First-principles data

## AcTiSi3 (space group P6_3/mmc, hexagonal)
DFT-r2SCAN results
V/N: 20.4 Å³ per atom

## La2BeN2 (space group I4/mmm, tetragonal)
DFT-r2SCAN results
V/N: 16.4 Å³ per atom

## NiAs-type ZrTe (space group P63/mmc)
DFT-PBE results
V/N: 24.1 Å³ per atom
experiment: volume = 22.49 Å³/atom (diffraction)

## NbMo2 (space group I4/mmm, tetragonal)
DFT-PBEsol results
V/N: 16.0 Å³ per atom

## Ge4Te3I2 (space group Cm, monoclinic)
r²SCAN+D4 results
V/N: 31.2 Å³ per atom

## Zn7Se5Br4 (space group I-4m2, tetragonal)
r²SCAN+rVV10 results
V/N: 24.7 Å³ per atom

## PdIn2Te3 (space group P-3m1)
DFT-PBEsol results
V/N: 26.1 Å³ per atom

## RuRhSi2 (space group P2_1, monoclinic)
DFT-r2SCAN results
V/N: 13.0 Å³ per atom

## Na2BeSbH (space group R3m, rhombohedral)
DFT-r2SCAN results
V/N: 19.5 Å³ per atom

## HI (space group P4_2/n, tetragonal)
r²SCAN+rVV10 results
V/N: 27.9 Å³ per atom
experiment: HI (C2/c): volume = 28.91 Å³/atom (diffraction)

## Li2Ge3SiTe5 (space group P3m1, trigonal)
r²SCAN+rVV10 results
V/N: 24.9 Å³ per atom

## LiAlS2 (space group P4_12_12, tetragonal)
DFT-r2SCAN results
V/N: 20.5 Å³ per atom

## Au2Hg (space group Cmcm, orthorhombic)
DFT-r2SCAN results
V/N: 18.8 Å³ per atom

## Li2MnP2 (space group P-3m1)
DFT-r2SCAN results
V/N: 15.0 Å³ per atom

## Cs2TeI2Cl4 (space group I4/mmm, tetragonal)
r²SCAN+rVV10 results
V/N: 35.8 Å³ per atom

## SrCuO2 (space group Cmcm)
DFT-PBE results
V/N: 14.7 Å³ per atom

## RbH2I2Br (space group Imm2, orthorhombic)
r²SCAN+rVV10 results
V/N: 32.4 Å³ per atom

## Rb2Zn3Te2Se2 (space group C2, monoclinic)
DFT-HSE06 results
V/N: 30.3 Å³ per atom

## PrSbTe (space group P4/nmm)
r²SCAN+rVV10 results
V/N: 30.2 Å³ per atom

## WBeB (space group P6_3/mmc, hexagonal)
DFT-PBEsol results
V/N: 9.2 Å³ per atom

## MgZn3O4 (space group Pmn21)
r²SCAN+rVV10 results
V/N: 11.7 Å³ per atom

## SrAuAl (space group Pnma, orthorhombic)
DFT-r2SCAN results
V/N: 23.6 Å³ per atom

## La6PtBr10 (space group P-1, triclinic)
r²SCAN+rVV10 results
V/N: 33.0 Å³ per atom

## LiCaFeN2 (space group P2_1/c, monoclinic)
DFT-r2SCAN results
V/N: 11.5 Å³ per atom

## PaIrPt2 (space group P4/mmm, tetragonal)
DFT-r2SCAN results
V/N: 17.4 Å³ per atom

## hexagonal Ni2In
DFT-r2SCAN results
V/N: 13.6 Å³ per atom
experiment: volume = 13.56 Å³/atom (diffraction)

## NiZnGe (space group F-43m, cubic)
DFT-r2SCAN results
V/N: 14.6 Å³ per atom

## SrCaHg4 (space group P6/mmm)
DFT-r2SCAN results
V/N: 27.0 Å³ per atom

## Ga(NH3)H3 (space group R3m, rhombohedral)
HSE06+D3 results
V/N: 9.6 Å³ per atom

## LiZr2N2Br2 (space group R-3m, rhombohedral)
rev-vdW-DF2 results
V/N: 17.3 Å³ per atom

## Li3Ga2 (space group R-3m)
DFT-r2SCAN results
V/N: 14.9 Å³ per atom
experiment: volume = 15.30 Å³/atom (diffraction)

## ScHO (space group F-43m, cubic)
r²SCAN+D4 results
V/N: 9.7 Å³ per atom